DFT results

Formula & Space group & Case & Method & Remark & Result & experimental value \\
\hline
Ag$_{2}$HgSiTe$_{4}$ & No. 121 & - & PBEsol & - & second-order elastic constant C$_{44}$ 21.20 GPa; Poisson's ratio from the Hill-averaged bulk and shear moduli 0.363; isotropic aggregate V$_{P}$ 3.234 km s⁻¹; S-wave velocity of the polycrystalline material 1.499 km s⁻¹; θ$_{D}$ from elastic constants 160.8 K & - \\
K$_{2}$Se$_{3}$ (potassium triselenide) & No. 36 & (010) in-plane biaxial strain of -1% & HSE06@PBE & - & calculated minimum direct band gap 1.402 eV & - \\
calcium zinc chloride CaZnCl$_{4}$ & - & freestanding sheet & PBE+D3(BJ) & - & ionization energy 8.11 eV & - \\
TiMo$_{2}$ intermetallic & No. 69 & +1% axial strain in the [010] direction & PBEsol & - & calculated band gap 0.00 eV & - \\
Sr2InVS6 & Pmm2 & - & PBE & doubtful: it includes the strain energy of another functional's geometry & enthalpy of formation -1.13 eV atom⁻¹ & - \\
cadmium magnesium zinc telluride CdMg$_{2}$ZnTe$_{4}$ & No. 111 & +1% axial strain in the [100] direction & PBEsol & - & volume per atom 32.2 Å³ per atom & - \\
SeTeW & No. 156 & - & rev-vdW-DF2 & - & cell length a 3.418 Å; cell parameter along the c axis 27.37 Å; crystallographic density D$_{x}$ 9.365 g/cm^3; mean nearest-neighbor separation 2.625 Å; shortest bond length from W to its first coordination sphere 2.554 Å; longest W bond length in the first coordination shell 2.724 Å & - \\
titanium tin selenide TiSn$_{3}$Se$_{8}$ & No. 164 & -2% axial strain in the [1-100] direction & PBE+D3(BJ) & - & average transverse strain 0.666 % & - \\
MoAg intermetallic & No. 65 & (010) in-plane biaxial strain of -2.4% & PW91 & doubtful: it relaxed to a cell whose proportions differ from the given one's by over 8% & electronic DOS in a window of about ±0.2 eV centered on the Fermi energy 0.741 states/eV per atom; average band velocity magnitude at E$_{F}$ 5.348 10⁵ m/s; energy difference ΔE with respect to the unstrained lattice 11.76 meV/atom; average in-plane stress (tensile positive) -5.122 GPa & - \\
Co7Ni & Pmm2 & - & WC & - & electronic DOS in a window of about ±0.2 eV centered on the Fermi energy 0.846 states/eV per atom; spin polarization around the Fermi energy -61.18 %; maximum atom-resolved spin moment 1.666 μ_B & - \\
yttrium cadmium zirconium oxide Y$_{2}$CdZrO$_{6}$ & No. 14 & -1.5% axial strain in the [100] direction & PBE & - & volume per atom 14.0 Å³ per atom & - \\
cubic zinc selenide & - & - & Stillinger-Weber (force field) & - & volume per atom 22.8 Å³ per atom & volume 22.76 Å³/atom (diffraction) \\
FePd (iron palladium) & No. 221 & - & SCAN & not the ground state & electronic DOS in a window of about ±0.2 eV centered on the Fermi energy 1.020 states/eV per atom; average band velocity magnitude at E$_{F}$ 3.687 10⁵ m/s; spin polarization around the Fermi energy -71.78 %; maximum atom-resolved spin moment 3.242 μ_B & FePd (CuAu (L1_0) type, ordered, P4/mmm): ordered moment 2.9 μB (for Fe, extrapolated to 0 K, neutron diffraction and magnetization) \\
Cd$_{4}$SSe$_{2}$Te & No. 156 & (0001) in-plane biaxial strain of +1% & Stillinger-Weber (force field) & - & volume per atom 28.8 Å³ per atom & - \\
hafnium tin sulfide HfSn$_{3}$S$_{8}$ & No. 65 & pressure: 1.5 GPa & rev-vdW-DF2 & - & electronic DOS in a window of about ±0.4 eV centered on the Fermi energy 0.399 states/eV per atom & - \\
WMo3Te8 & Imm2 & - & rev-vdW-DF2 & - & volume per atom 25.4 Å³ per atom & - \\
YbScSi2 & Amm2 & -0.75% biaxial strain in the (100) plane & SCAN & - & electronic DOS in a window of about ±0.2 eV centered on the Fermi energy 0.544 states/eV per atom; average band velocity magnitude at E$_{F}$ 3.608 10⁵ m/s & - \\
Bi5AsSe3Te3 & P3m1 & +2% biaxial strain in the (0001) plane & SevenNet-0+D3(BJ) (machine-learned potential) & - & energy difference ΔE with respect to the unstrained lattice 3.769 meV/atom; average in-plane stress (tensile positive) 1.004 GPa & - \\
Zn5S4Te & I-4m2 & -3% biaxial strain in the (001) plane & Stillinger-Weber (force field) & - & volume per atom 21.3 Å³ per atom & - \\
lanthanum lutetium aluminum oxide LaLuAl$_{2}$O$_{6}$ & No. 121 & - & r2SCAN+rVV10 & - & average electron effective mass 0.70 m_0 & - \\
GeNb$_{3}$Ni$_{3}$Si$_{2}$Sn & No. 6 & - & r2SCAN & - & volume per atom 15.6 Å³ per atom & - \\
cadmium zinc telluride Cd$_{2}$ZnTe$_{3}$ & No. 36 & - & PBE & - & calculated band gap 0.75 eV & - \\
magnesium zinc oxide Mg$_{2}$Zn$_{3}$O$_{5}$ & No. 44 & (010) in-plane biaxial strain of -1% & rigid-ion Morse (force field) & - & energy difference ΔE with respect to the unstrained lattice 1.495 meV/atom; average in-plane stress (tensile positive) -2.002 GPa & - \\
cadmium zinc gallium oxide CdZnGa$_{4}$O$_{8}$ & No. 216 & - & PBEsol & - & calculated band gap 1.98 eV & - \\